Relaxed structures from a DFT study of interstitial Mn in AlF3 (R-3c)

They can include metastable forms and reference structures, such as a clean host or a free molecule. Learned potentials proposed many of the starting structures, and made any amorphous part.

A periodic cell (Al38F114Mn, charge +2, atomic moments summing to 4.8 μB), relaxed in r2SCAN:
153
Lattice="0 0 -12.4844 7.326 9.8692 4.1615 12.21 -1.4099 -4.1615" pbc="T T T"
F 12.625 -0.021 -15.624
Al 12.2 1.284 -14.528
F 11.829 2.865 -13.634
F 6.305 0.325 -13.505
F 11.174 0.318 -13.506
F 8.752 1.07 -13.519
F 13.637 1.066 -13.52
F 16.111 5.29 -13.507
Al 4.869 0.002 -12.471
Al 9.732 -0.017 -12.462
Al 12.207 4.23 -12.421
F 3.424 -0.326 -11.451
F 13.239 3.158 -11.476
F 10.763 3.872 -11.476
F 12.619 5.659 -11.475
F 15.655 7.384 -11.453
F 18.086 8.132 -11.465
F 10.765 -1.077 -11.443
F 8.308 -0.324 -11.438
F 5.304 1.405 -11.426
F 10.184 1.407 -11.448
F 3.465 3.148 -11.426
F 8.329 3.16 -11.437
F 5.879 3.891 -11.435
F 15.663 3.889 -11.449
Al 4.908 2.805 -10.372
Al 9.75 2.801 -10.391
Al 14.672 2.816 -10.392
Al 12.198 7.072 -10.392
Al 17.088 7.056 -10.417
F 2.005 0.009 -9.373
F 11.781 -0.009 -9.372
F 3.872 1.747 -9.351
F 8.756 1.733 -9.354
F 13.633 1.765 -9.364
F 11.201 2.483 -9.365
F 4.461 4.227 -9.358
F 9.359 4.226 -9.364
F 14.222 4.232 -9.367
F 6.321 5.968 -9.365
F 11.197 5.974 -9.366
F 16.09 5.981 -9.372
F 8.749 6.718 -9.372
F 13.628 6.698 -9.364
F 11.771 8.467 -9.355
F 16.655 8.459 -9.366
F 6.888 -0.013 -9.348
F 6.329 2.48 -9.344
Al 2.452 1.397 -8.306
Al 7.326 1.398 -8.31
Al 12.204 1.389 -8.338
Al 4.913 5.62 -8.301
Al 14.668 5.647 -8.339
Al 9.748 5.653 -8.338
F 3.453 0.328 -7.273
F 8.333 0.31 -7.289
F 13.227 0.345 -7.288
F 1.005 1.075 -7.291
F 5.894 1.074 -7.265
F 10.774 1.065 -7.286
F 2.861 2.816 -7.276
F 7.762 2.803 -7.265
F 12.62 2.802 -7.252
F 5.89 4.539 -7.277
F 10.762 4.586 -7.252
F 15.663 4.572 -7.286
F 8.332 5.288 -7.288
F 13.236 5.301 -7.253
F 5.313 7.044 -7.281
F 10.182 7.052 -7.287
F 15.06 7.055 -7.288
F 8.304 8.788 -7.308
F 13.194 8.792 -7.265
Al 9.768 -0.042 -6.277
Al 12.206 4.229 -6.309
Al 9.726 8.477 -6.277
Al 4.879 0.031 -6.21
Al 7.315 4.223 -6.25
Al 14.647 8.468 -6.25
F 6.315 -0.337 -5.19
F 11.191 -0.338 -5.216
F 4.45 1.424 -5.182
F 9.336 1.374 -5.225
F 14.228 1.42 -5.204
F 6.33 3.155 -5.186
F 3.884 3.899 -5.193
F 8.762 3.884 -5.204
F 6.911 5.644 -5.214
F 16.671 5.635 -5.216
F 8.758 7.393 -5.216
F 13.629 7.385 -5.204
F 18.543 7.369 -5.228
F 6.32 8.148 -5.228
F 11.169 8.144 -5.225
F 16.079 8.108 -5.214
F 11.217 3.216 -5.092
F 13.578 3.88 -5.092
F 11.823 5.592 -5.091
Al 9.661 2.742 -4.197
Al 14.767 2.769 -4.196
Al 17.123 7.046 -4.2
Al 7.309 7.078 -4.2
Al 12.191 7.178 -4.196
Al 4.889 2.829 -4.148
F 2.887 0.014 -3.115
F 7.753 0.009 -3.112
F 5.886 1.75 -3.103
F 10.807 1.802 -3.121
F 13.242 2.442 -3.12
F 3.454 2.504 -3.103
F 8.315 2.472 -3.104
F 5.327 4.244 -3.127
F 10.139 4.227 -3.12
Mn 12.205 4.231 -3.134
F 15.009 4.232 -3.122
F 8.316 5.992 -3.14
F 13.238 6.021 -3.121
F 5.895 6.74 -3.146
F 10.804 6.655 -3.122
F 15.679 6.718 -3.141
F 17.537 8.44 -3.146
F 7.763 8.465 -3.142
F 12.63 8.479 -3.103
Al 2.448 1.407 -2.088
Al 4.915 5.664 -2.115
Al 7.329 9.868 -2.094
Al 7.297 1.393 -2.049
Al 9.658 5.708 -2.043
Al 14.761 5.697 -2.045
F 13.578 4.585 -1.15
F 1.42 0.347 -1.052
F 3.905 4.581 -1.063
F 11.213 5.24 -1.149
F 16.08 8.783 -1.05
F 3.866 1.087 -1.024
F 6.898 2.82 -1.029
F 8.752 4.573 -1.035
F 6.326 5.306 -1.05
F 9.336 7.081 -1.022
F 14.231 7.05 -1.037
F 11.198 8.802 -1.035
F 8.761 9.543 -1.042
Al 7.305 4.224 0.017
Al 19.514 8.434 -0.038
Al 9.767 8.497 0.022
Al 14.654 8.477 0.016
F 7.75 5.638 1.033
F 5.888 7.371 1.02
F 10.774 7.393 1.036
F 8.332 8.132 1.042
F 13.22 8.121 1.046
Al 7.319 7.045 2.068
F 6.873 8.452 3.095

A periodic cell (Al38F114Mn, charge +4, atomic moments summing to 2.9 μB), relaxed in r2SCAN with forces of up to 0.13 eV/Å left:
153
Lattice="0 0 -12.4844 7.326 9.8692 4.1615 12.21 -1.4099 -4.1615" pbc="T T T"
F 12.654 -0.015 -15.653
Al 12.226 1.373 -14.623
F 11.228 0.303 -13.588
F 13.666 1.096 -13.588
F 11.77 2.769 -13.573
F 6.322 0.343 -13.495
F 8.779 1.1 -13.544
F 16.133 5.366 -13.384
Al 4.878 0.033 -12.462
Al 9.817 0.032 -12.542
Al 12.122 4.098 -12.502
Al 14.652 5.639 -12.463
F 10.792 -1.061 -11.483
F 3.434 -0.316 -11.455
F 8.376 -0.283 -11.505
F 10.232 1.442 -11.478
F 15.44 4.184 -11.489
F 12.999 5.685 -11.489
F 15.519 7.049 -11.489
F 18.039 8.062 -11.493
F 5.337 1.401 -11.404
F 3.491 3.118 -11.395
F 8.322 3.145 -11.431
F 13.141 3.141 -11.373
F 5.88 3.902 -11.401
F 10.772 3.941 -11.401
Al 9.752 2.801 -10.385
Al 4.941 2.8 -10.343
Al 14.59 2.78 -10.348
Al 17.161 7.014 -10.348
Al 12.208 7.124 -10.348
F 2.007 0.015 -9.395
F 11.764 -0.029 -9.354
F 8.771 1.695 -9.36
F 9.31 4.232 -9.383
F 6.369 5.989 -9.41
F 11.221 5.958 -9.421
F 8.776 6.752 -9.426
F 16.645 8.452 -9.422
F 6.935 -0.091 -9.321
F 13.631 1.725 -9.318
F 3.902 1.764 -9.332
F 6.362 2.471 -9.338
F 11.195 2.482 -9.334
F 14.212 4.226 -9.33
F 4.466 4.26 -9.322
F 16.098 5.964 -9.329
F 13.649 6.728 -9.33
F 11.773 8.482 -9.318
Al 2.436 1.432 -8.358
Al 9.716 5.665 -8.38
Al 7.354 1.397 -8.294
Al 12.186 1.387 -8.301
Al 5.041 5.628 -8.34
Al 14.653 5.639 -8.311
F 3.43 0.328 -7.33
F 13.21 0.31 -7.294
F 5.885 1.032 -7.327
F 1.015 1.13 -7.307
F 7.768 2.814 -7.269
F 2.848 2.905 -7.331
F 10.708 4.574 -7.344
F 8.287 5.32 -7.316
F 10.175 7.056 -7.321
F 8.283 8.773 -7.308
F 8.334 0.32 -7.24
F 10.772 1.1 -7.243
F 12.659 2.837 -7.219
F 5.853 4.539 -7.239
F 15.655 4.56 -7.244
F 13.217 5.31 -7.245
F 5.362 6.989 -7.211
F 15.085 7.047 -7.243
F 13.223 8.767 -7.219
Al 0.041 0.03 -6.292
Al 4.845 0.005 -6.299
Al 12.08 4.263 -6.339
Al 9.722 8.479 -6.292
Al 14.747 8.556 -6.338
Al 9.758 0.058 -6.181
Al 7.351 4.225 -6.224
F 4.418 1.405 -5.265
F 14.182 1.417 -5.279
F 3.883 3.918 -5.26
F 18.544 7.343 -5.277
F 11.231 8.159 -5.278
F 6.282 -0.299 -5.248
F 11.174 -0.323 -5.171
F 9.332 1.455 -5.178
F 6.333 3.127 -5.221
F 11.265 3.232 -5.16
F 8.8 3.929 -5.2
F 6.905 5.633 -5.172
F 11.755 5.683 -5.239
F 8.796 7.382 -5.193
F 6.344 8.122 -5.157
F 16.138 8.127 -5.238
F 13.825 4.213 -5.081
F 16.3 5.636 -5.08
F 13.83 7.069 -5.08
Al 14.726 2.613 -4.161
Al 4.889 2.762 -4.219
Al 11.995 7.09 -4.161
Al 17.236 7.215 -4.16
Al 9.766 2.85 -4.134
Mn 14.65 5.64 -4.133
Al 7.359 7.04 -4.14
F 5.902 1.696 -3.156
F 10.816 1.76 -3.167
F 3.455 2.463 -3.16
F 13.271 2.521 -3.174
F 5.337 4.167 -3.181
F 15.213 4.247 -3.181
F 13.164 5.849 -3.18
F 15.576 6.822 -3.18
F 12.642 8.395 -3.173
F 2.915 -0.035 -3.145
F 7.796 -0.021 -3.078
F 8.332 2.5 -3.108
F 10.208 4.237 -3.079
F 8.314 5.957 -3.082
F 5.866 6.724 -3.057
F 10.723 6.697 -3.072
F 7.779 8.464 -3.131
F 17.533 8.512 -3.071
Al 4.921 5.51 -2.177
Al 2.45 1.359 -2.131
Al 7.319 1.433 -2.063
Al 9.723 5.601 -2.02
F 1.426 0.32 -1.073
F 3.855 4.518 -1.077
F 11.211 8.766 -1.103
F 8.778 9.534 -1.072
F 3.862 1.106 -1.031
F 6.851 2.837 -1.038
F 8.727 4.534 -1.016
F 6.222 5.32 -0.998
F 11.225 5.282 -0.999
F 9.345 7.019 -1.01
F 16.057 8.786 -0.999
F 13.674 4.493 -0.9
F 14.148 7.059 -0.9
Al 7.301 4.213 0.028
Al 19.52 8.443 -0.036
Al 9.791 8.453 -0.035
Al 14.584 8.6 -0.017
F 7.72 5.666 0.996
F 5.833 7.411 0.989
F 10.861 7.36 0.992
F 8.338 8.145 0.993
F 13.245 8.197 1.112
Al 7.351 7.081 2.024
F 6.87 8.466 3.058

A periodic cell (Al38F114Mn, charge +3, atomic moments summing to 3.9 μB), relaxed in r2SCAN:
153
Lattice="0 0 -12.4844 7.326 9.8692 4.1615 12.21 -1.4099 -4.1615" pbc="T T T"
F 12.619 -0.045 -15.629
Al 12.2 1.357 -14.614
F 11.192 0.302 -13.567
F 13.64 1.088 -13.569
F 11.749 2.764 -13.568
F 6.3 0.343 -13.523
F 8.751 1.082 -13.525
F 16.133 5.369 -13.4
Al 4.871 0.034 -12.465
Al 9.774 0.007 -12.514
Al 12.114 4.103 -12.516
Al 14.645 5.641 -12.494
F 10.779 -1.071 -11.475
F 3.419 -0.302 -11.456
F 8.341 -0.335 -11.48
F 10.202 1.427 -11.463
F 15.43 4.185 -11.508
F 12.995 5.692 -11.501
F 15.511 7.048 -11.501
F 18.024 8.05 -11.501
F 5.371 1.381 -11.397
F 3.487 2.971 -11.427
F 13.13 3.147 -11.379
F 8.324 3.152 -11.433
F 5.872 3.892 -11.42
F 10.768 3.938 -11.409
Al 4.931 2.786 -10.359
Al 9.748 2.804 -10.384
Al 17.148 7.005 -10.353
Al 12.209 7.129 -10.35
Al 14.577 2.789 -10.349
F 1.988 0.023 -9.391
F 11.761 -0.015 -9.355
F 9.321 4.237 -9.378
F 6.373 5.979 -9.406
F 11.226 5.959 -9.425
F 8.782 6.741 -9.416
F 16.628 8.441 -9.426
F 6.919 -0.024 -9.342
F 8.768 1.72 -9.346
F 13.626 1.729 -9.316
F 3.903 1.756 -9.315
F 6.354 2.503 -9.336
F 11.196 2.486 -9.342
F 4.455 4.249 -9.336
F 14.201 4.236 -9.344
F 16.089 5.957 -9.339
F 13.647 6.732 -9.338
F 11.75 8.486 -9.33
Al 2.423 1.435 -8.352
Al 5.027 5.622 -8.358
Al 9.736 5.661 -8.364
Al 7.339 1.413 -8.298
Al 12.18 1.394 -8.295
Al 14.648 5.642 -8.306
F 13.203 0.314 -7.289
F 3.404 0.358 -7.302
F 1 1.13 -7.298
F 5.873 1.078 -7.313
F 10.76 1.098 -7.25
F 7.764 2.824 -7.266
F 2.833 2.916 -7.331
F 10.733 4.572 -7.334
F 15.648 4.559 -7.256
F 8.298 5.319 -7.31
F 13.216 5.303 -7.256
F 10.18 7.063 -7.32
F 8.281 8.769 -7.306
F 13.202 8.78 -7.264
F 8.319 0.327 -7.246
F 12.644 2.831 -7.221
F 5.849 4.543 -7.249
F 5.352 6.982 -7.218
F 15.069 7.034 -7.245
Al 0.025 0.029 -6.279
Al 4.837 0.034 -6.291
Al 12.111 4.263 -6.299
Al 9.721 8.483 -6.282
Al 14.665 8.511 -6.281
Al 9.749 0.041 -6.202
Al 7.344 4.232 -6.224
F 4.412 1.433 -5.252
F 14.184 1.415 -5.261
F 3.871 3.935 -5.264
F 11.742 5.696 -5.263
F 18.543 7.359 -5.26
F 11.188 8.181 -5.255
F 6.278 -0.27 -5.236
F 11.166 -0.337 -5.182
F 9.327 1.44 -5.184
F 6.321 3.146 -5.218
F 11.242 3.215 -5.164
F 8.784 3.921 -5.193
F 6.899 5.644 -5.186
F 13.689 7.313 -5.172
F 8.771 7.388 -5.203
F 6.334 8.129 -5.161
F 16.115 8.112 -5.241
F 13.765 4.14 -5.097
F 16.46 5.595 -5.129
Al 4.88 2.795 -4.204
Mn 14.677 5.574 -4.172
Al 12.061 7.118 -4.182
Al 17.203 7.171 -4.168
Al 14.746 2.605 -4.112
Al 9.761 2.841 -4.139
Al 7.349 7.044 -4.139
F 5.898 1.72 -3.155
F 10.787 1.741 -3.157
F 13.243 2.446 -3.168
F 3.446 2.476 -3.156
F 5.327 4.202 -3.178
F 13.131 5.956 -3.227
F 15.629 6.787 -3.22
F 12.604 8.467 -3.155
F 2.9 -0.024 -3.131
F 7.793 -0.019 -3.084
F 8.33 2.492 -3.107
F 15.248 4.023 -3.147
F 10.205 4.233 -3.086
F 8.316 5.96 -3.095
F 5.875 6.722 -3.073
F 10.725 6.719 -3.112
F 7.774 8.468 -3.127
F 17.525 8.504 -3.094
Al 2.442 1.379 -2.117
Al 7.311 1.431 -2.065
Al 4.906 5.548 -2.138
Al 9.742 5.625 -2.052
F 1.419 0.328 -1.063
F 3.858 4.482 -1.104
F 11.21 8.8 -1.078
F 8.768 9.542 -1.061
F 3.863 1.108 -1.034
F 6.863 2.834 -1.039
F 8.743 4.555 -1.024
F 6.256 5.307 -1.013
F 11.225 5.292 -1.008
F 9.356 7.037 -1.027
F 16.049 8.783 -1.007
F 13.661 4.493 -0.914
F 14.138 7.071 -0.91
Al 7.309 4.217 0.016
Al 19.512 8.434 -0.034
Al 9.791 8.464 -0.032
Al 14.576 8.604 -0.026
F 7.736 5.655 1.005
F 5.875 7.413 0.997
F 10.863 7.361 0.987
F 8.357 8.137 1.004
F 13.241 8.205 1.109
Al 7.358 7.072 2.026
F 6.881 8.455 3.067

A periodic cell (Al16F48Mn, charge +3, atomic moments summing to 3.9 μB), relaxed in r2SCAN with forces of up to 0.12 eV/Å left:
65
Lattice="-4.884 -8.4593 0 -9.768 0 0 -4.884 -2.8198 -8.323" pbc="T T T"
Al -17.072 -7.064 -8.254
Al -12.162 -7.134 -8.266
Al -14.574 -11.171 -8.245
Al -4.965 -2.829 -8.248
F -9.28 -9.854 -7.359
F -11.79 -5.595 -7.394
F -16.118 -8.187 -7.268
F -13.658 -7.342 -7.318
F -8.765 -7.318 -7.284
F -6.82 -5.644 -7.281
F -13.615 -3.882 -7.322
F -8.754 -3.906 -7.307
F -11.192 -3.139 -7.342
F -6.364 -3.13 -7.252
F -14.154 -9.808 -7.25
F -11.168 -8.149 -7.238
Al -14.68 -8.408 -6.25
Al -9.68 -8.445 -6.262
Al -7.316 -4.268 -6.24
Al -12.185 -4.225 -6.223
F -10.657 -9.619 -5.253
F -10.72 -4.583 -5.274
F -15.581 -9.543 -5.172
F -8.269 -8.789 -5.24
F -13.184 -8.674 -5.242
F -10.175 -7.095 -5.17
F -15.111 -7.029 -5.228
F -13.197 -5.324 -5.234
F -8.288 -5.336 -5.224
F -5.881 -4.516 -5.174
F -12.605 -2.816 -5.205
F -7.79 -2.811 -5.188
Al -12.163 -9.794 -4.453
Al -17.07 -9.851 -4.191
Al -14.642 -5.661 -4.201
Al -9.71 -5.634 -4.21
F -11.71 -8.479 -3.165
F -11.165 -5.867 -3.164
F -9.308 -4.153 -3.179
F -6.906 -8.474 -3.123
F -13.588 -6.754 -3.137
F -8.745 -6.664 -3.102
F -6.264 -5.982 -3.113
F -4.378 -4.28 -3.143
F -11.218 -2.481 -3.109
F -3.898 -1.761 -3.118
F -6.37 -2.433 -3.01
F -8.611 -1.627 -2.991
Al -7.299 -7.054 -2.107
Al -12.136 -6.863 -2.141
Al -4.683 -2.954 -2.089
Al -9.909 -2.931 -2.064
Mn -7.258 -1.427 -1.638
F -13.04 -8.296 -1.077
F -10.767 -7.395 -1.086
F -5.832 -7.448 -1.077
F -5.857 -3.849 -1.058
F -8.285 -3.129 -1.108
F -5.446 -1.4 -1.059
F -8.338 -8.13 -1.048
F -12.675 -5.637 -1.015
F -7.69 -5.647 -1.028
F -10.755 -4.013 -1.011
F -3.354 -3.108 -0.999
F -10.115 -1.464 -1.025

A periodic cell (Al16F48Mn, charge +3, atomic moments summing to 3.9 μB), relaxed in r2SCAN with forces of up to 0.12 eV/Å left:
65
Lattice="-4.884 -8.4593 0 -9.768 0 0 -4.884 -2.8198 -8.323" pbc="T T T"
Al -9.758 -11.256 -8.314
Al -7.314 -7.036 -8.277
F -16.026 -8.115 -7.371
F -8.768 -7.342 -7.35
F -6.794 -5.61 -7.362
F -14.162 -9.864 -7.318
F -9.237 -9.86 -7.318
F -11.169 -8.182 -7.337
F -13.587 -7.365 -7.341
F -11.679 -5.655 -7.276
F -13.654 -3.914 -7.277
F -8.7 -3.906 -7.305
F -11.145 -3.157 -7.273
F -6.291 -3.081 -7.308
Al -12.199 -4.231 -6.358
Al -14.576 -8.464 -6.303
Al -9.758 -8.464 -6.321
Al -7.225 -4.19 -6.301
F -8.306 -8.671 -5.292
F -15.042 -7.066 -5.269
F -10.182 -7.015 -5.274
F -8.192 -5.32 -5.271
F -15.641 -9.524 -5.245
F -10.693 -9.535 -5.24
F -13.163 -8.801 -5.238
F -13.096 -5.303 -5.162
F -5.778 -4.544 -5.233
F -7.699 -2.845 -5.211
F -12.549 -2.862 -5.121
F -10.801 -4.543 -5.041
Al -7.352 -9.69 -4.279
Al -9.537 -5.724 -4.298
Al -12.13 -9.876 -4.238
Al -14.631 -5.71 -4.235
F -6.835 -8.419 -3.164
F -11.245 -5.986 -3.183
Mn -11.792 -4.22 -3.158
F -9.47 -4.223 -3.157
F -4.112 -4.222 -3.155
F -6.235 -2.517 -3.178
F -8.706 -1.742 -3.166
F -3.824 -1.7 -3.172
F -11.723 -8.484 -3.148
F -13.598 -6.736 -3.132
F -8.714 -6.705 -3.138
F -6.246 -5.928 -3.146
F -11.244 -2.453 -3.121
Al -7.248 -7.027 -2.074
Al -4.862 -2.733 -2.079
Al -12.236 -7.21 -2.034
Al -9.542 -2.72 -2.011
F -10.803 -3.901 -1.272
F -12.556 -5.584 -1.183
F -8.275 -8.106 -1.074
F -10.76 -7.379 -1.064
F -5.808 -7.364 -1.075
F -7.7 -5.598 -1.104
F -5.779 -3.9 -1.086
F -3.332 -3.144 -1.147
F -13.193 -8.233 -1.024
F -8.197 -3.125 -1.038
F -10.181 -1.425 -1.039
F -5.275 -1.378 -1.046
Al -9.692 -8.441 -0.012
Al -7.225 -4.253 -0.015

A periodic cell (Al16F48Mn, charge +1, atomic moments summing to 3.9 μB), relaxed in r2SCAN:
65
Lattice="-4.884 -8.4593 0 -9.768 0 0 -4.884 -2.8198 -8.323" pbc="T T T"
F -14.179 -9.869 -7.319
F -9.328 -9.836 -7.343
F -11.18 -8.101 -7.288
F -13.603 -7.383 -7.291
F -11.743 -5.623 -7.3
F -6.885 -5.609 -7.26
F -13.625 -3.876 -7.292
F -8.701 -3.858 -7.301
F -11.171 -3.133 -7.278
F -6.291 -3.08 -7.317
F -16.046 -8.056 -7.207
F -8.688 -7.368 -7.207
Al -14.545 -8.507 -6.262
Al -9.79 -8.488 -6.259
Al -12.19 -4.222 -6.276
Al -7.25 -4.12 -6.254
F -8.347 -8.949 -5.256
F -15.633 -9.53 -5.212
F -10.759 -9.544 -5.206
F -13.147 -8.808 -5.218
F -10.124 -7.045 -5.18
F -13.163 -5.315 -5.22
F -8.398 -5.164 -5.21
F -10.781 -4.545 -5.203
F -5.766 -4.383 -5.208
F -12.615 -2.866 -5.182
F -7.734 -2.782 -5.192
F -14.912 -7.105 -5.149
Mn -7.256 -6.884 -5.142
Al -14.573 -5.555 -4.167
Al -12.184 -1.481 -4.157
Al -12.174 -9.856 -4.132
Al -9.84 -5.581 -4.131
F -6.913 -8.406 -3.213
F -8.704 -6.653 -3.17
F -6.294 -5.962 -3.155
F -11.754 -8.428 -3.13
F -13.623 -6.658 -3.09
F -11.213 -5.945 -3.095
F -9.337 -4.21 -3.103
F -4.393 -4.199 -3.097
F -11.169 -2.472 -3.099
F -6.287 -2.47 -3.107
F -8.735 -1.722 -3.111
F -3.84 -1.735 -3.098
Al -12.197 -7.047 -2.063
Al -9.728 -2.796 -2.064
Al -4.86 -2.804 -2.065
Al -7.301 -7.034 -2.043
F -13.181 -8.141 -1.054
F -8.314 -8.124 -1.077
F -5.849 -7.386 -1.092
F -10.745 -7.375 -1.047
F -12.604 -5.646 -0.989
F -7.725 -5.626 -1.044
F -10.74 -3.886 -1.028
F -5.857 -3.902 -1.046
F -8.298 -3.135 -1.041
F -3.428 -3.145 -1.015
F -10.183 -1.402 -1.032
F -5.295 -1.409 -1.028
Al -9.748 -8.463 -0.015
Al -14.612 -8.446 -0.025
Al -12.174 -4.214 -0.025
Al -7.294 -4.205 -0.011

A periodic cell (Al38F114Mn, charge -1, atomic moments summing to 3.8 μB), relaxed in r2SCAN:
153
Lattice="0 0 -12.4844 7.326 9.8692 4.1615 12.21 -1.4099 -4.1615" pbc="T T T"
F 12.739 -0.033 -15.569
Al 12.276 1.4 -14.559
F 6.341 0.308 -13.5
F 11.203 0.365 -13.546
F 8.7 1.004 -13.505
F 13.675 1.076 -13.51
F 11.817 2.815 -13.533
Al 0.042 0.012 -12.473
Al 4.911 0.017 -12.485
Al 9.762 0.025 -12.497
Al 12.207 4.246 -12.503
F 10.199 1.444 -11.463
F 12.624 5.668 -11.471
F 10.802 -1.009 -11.433
F 3.469 -0.323 -11.446
F 8.365 -0.312 -11.401
F 5.324 1.423 -11.427
F 13.255 3.209 -11.446
F 5.883 3.944 -11.403
F 10.796 3.891 -11.436
F 15.697 3.904 -11.434
F 15.704 7.429 -11.424
F 18.154 8.122 -11.422
F 8.305 3.177 -11.305
Al 12.223 -1.356 -10.386
Al 4.894 2.83 -10.396
Al 9.79 2.824 -10.39
Al 14.693 2.817 -10.399
Al 17.138 7.042 -10.382
Al 12.219 7.079 -10.425
F 2.04 0.016 -9.365
F 3.894 1.752 -9.365
F 13.638 1.754 -9.397
F 6.336 2.484 -9.361
F 11.219 2.498 -9.35
F 4.436 4.245 -9.381
F 6.316 6.011 -9.386
F 11.213 5.999 -9.383
F 16.099 5.975 -9.358
F 8.765 6.701 -9.366
F 13.658 6.724 -9.411
F 11.799 8.47 -9.358
F 6.919 0 -9.348
F 11.791 0.034 -9.337
F 8.803 1.721 -9.35
F 9.382 4.235 -9.344
F 14.283 4.226 -9.332
F 16.72 8.436 -9.327
Al 2.467 1.412 -8.313
Al 7.355 1.406 -8.327
Al 12.246 1.444 -8.314
Al 4.891 5.65 -8.341
Al 9.796 5.654 -8.326
Al 14.642 5.687 -8.339
F 5.928 4.526 -7.42
F 3.473 0.336 -7.295
F 8.368 0.343 -7.275
F 13.266 0.38 -7.288
F 1.035 1.124 -7.259
F 5.924 1.085 -7.292
F 10.827 1.099 -7.254
F 2.879 2.841 -7.322
F 7.826 2.818 -7.32
F 12.701 2.873 -7.318
F 10.804 4.584 -7.298
F 8.382 5.283 -7.267
F 13.17 5.387 -7.326
F 5.32 7.052 -7.291
F 10.222 7.061 -7.297
F 15.065 7.131 -7.344
F 8.378 8.791 -7.309
F 13.218 8.822 -7.253
F 15.503 4.738 -7.123
Al 7.304 4.202 -6.313
Al 12.246 4.272 -6.271
Al 4.907 0.02 -6.24
Al 9.802 0.015 -6.23
Al 9.793 8.471 -6.246
Al 14.667 8.481 -6.246
F 6.259 3.074 -5.387
F 11.228 3.142 -5.32
F 3.878 3.784 -5.251
F 6.779 5.572 -5.329
F 6.357 -0.347 -5.24
F 11.232 -0.333 -5.183
F 4.447 1.407 -5.229
F 9.381 1.414 -5.205
F 14.233 1.435 -5.195
F 13.646 3.916 -5.198
F 11.81 5.654 -5.204
F 8.776 7.424 -5.23
F 13.673 7.386 -5.216
F 18.536 7.427 -5.193
F 6.357 8.097 -5.195
F 11.239 8.14 -5.224
F 16.095 8.117 -5.201
F 8.703 3.823 -5.12
F 16.678 5.636 -5.074
Al 9.928 2.779 -4.159
Al 14.675 2.845 -4.162
Al 12.24 7.075 -4.17
Al 4.998 2.773 -4.092
Al 7.386 7.091 -4.068
Al 17.113 7.091 -4.137
F 10.992 1.663 -3.26
F 4.988 4.523 -3.337
F 7.778 0.049 -3.161
F 10.459 4.166 -3.173
Mn 7.735 4.864 -3.203
F 2.889 0.031 -3.119
F 5.625 1.246 -3.132
F 3.505 2.526 -3.076
F 13.295 2.501 -3.083
F 6.657 3.12 -3.081
F 15.1 4.268 -3.131
F 13.259 6.013 -3.131
F 10.845 6.774 -3.11
F 15.687 6.77 -3.079
F 5.734 6.928 -3.058
F 12.675 8.496 -3.147
F 17.556 8.501 -3.124
F 7.793 8.564 -3.116
F 8.72 2.348 -2.952
Al 2.483 1.442 -2.078
Al 7.238 1.474 -2.15
Al 4.804 5.746 -2.087
Al 9.758 5.688 -2.14
Al 14.666 5.669 -2.078
F 1.453 0.363 -1.057
F 13.644 4.593 -1.058
F 6.301 5.191 -1.131
F 11.187 5.306 -1.051
F 3.881 1.097 -1.003
F 3.874 4.595 -1.046
F 16.091 5.314 -1.041
F 9.371 7.079 -1.004
F 14.257 7.06 -1.013
F 11.223 8.81 -1.047
F 16.123 8.801 -1.041
F 8.769 9.583 -1.013
F 8.808 4.438 -0.898
F 6.91 2.693 -0.822
Al 9.788 8.494 -0.002
Al 14.683 8.49 0.008
Al 7.334 4.196 0.056
F 3.481 3.171 1.024
F 7.715 5.678 1.012
F 10.792 7.43 1.047
F 13.245 8.142 1.033
F 5.917 7.45 1.065
F 8.362 8.154 1.061
Al 7.346 7.077 2.08
F 6.932 8.476 3.134

A periodic cell (Al16F48Mn, charge -1, atomic moments summing to 3.8 μB), relaxed in r2SCAN with forces of up to 0.13 eV/Å left:
65
Lattice="-4.884 -8.4593 0 -9.768 0 0 -4.884 -2.8198 -8.323" pbc="T T T"
Al -12.213 -7.006 -8.308
F -14.658 -4.825 -8.311
Al -9.793 -2.853 -8.296
Al -4.954 -2.928 -8.308
F -9.475 -9.84 -7.371
F -14.243 -9.879 -7.283
F -13.692 -7.406 -7.281
F -8.799 -7.42 -7.281
F -11.886 -5.573 -7.286
F -8.804 -3.927 -7.261
F -6.425 -3.15 -7.288
F -11.282 -8.074 -7.23
F -6.986 -5.698 -7.234
F -11.186 -3.147 -7.218
F -16.208 -8.263 -7.087
F -13.597 -3.503 -6.945
Al -9.798 -8.518 -6.281
Al -14.698 -8.493 -6.193
Al -7.354 -4.287 -6.243
Al -12.222 -4.205 -6.165
F -10.769 -4.687 -5.252
F -10.838 -9.578 -5.205
F -8.383 -8.944 -5.248
F -13.247 -8.841 -5.186
F -10.206 -7.156 -5.175
F -15.1 -7.063 -5.176
F -8.319 -5.434 -5.238
F -13.237 -5.34 -5.173
F -5.905 -4.581 -5.206
F -7.793 -2.894 -5.18
F -15.637 -9.578 -5.105
F -12.522 -2.916 -4.977
Al -9.761 -5.733 -4.231
Al -4.919 -5.652 -4.149
Al -7.374 -1.485 -4.136
Al -2.46 -1.413 -4.1
F -9.285 -4.378 -3.266
F -7.036 -8.343 -3.235
F -11.832 -8.517 -3.094
F -13.72 -6.795 -3.127
F -8.845 -6.76 -3.054
F -11.244 -6.058 -3.113
F -6.382 -5.938 -3.119
F -4.468 -4.259 -3.111
F -6.314 -2.532 -3.12
F -8.772 -1.808 -3.084
F -3.933 -1.726 -3.085
F -11.261 -2.425 -3.017
Al -12.324 -7.139 -2.051
Al -7.344 -7.041 -2.053
Al -4.899 -2.849 -2.055
Al -9.908 -2.479 -1.749
F -10.413 -0.744 -1.621
Mn -10.125 -4.859 -1.374
F -8.107 -3.157 -1.17
F -13.2 -8.249 -0.957
F -8.37 -8.147 -1.033
F -10.814 -7.397 -1.024
F -12.853 -5.794 -1.029
F -7.906 -5.611 -1.034
F -5.848 -3.966 -0.998
F -3.497 -3.153 -1.017
F -5.37 -1.429 -1.013
F -6.005 -7.146 -0.924
Al -12.171 -4.287 -0.041
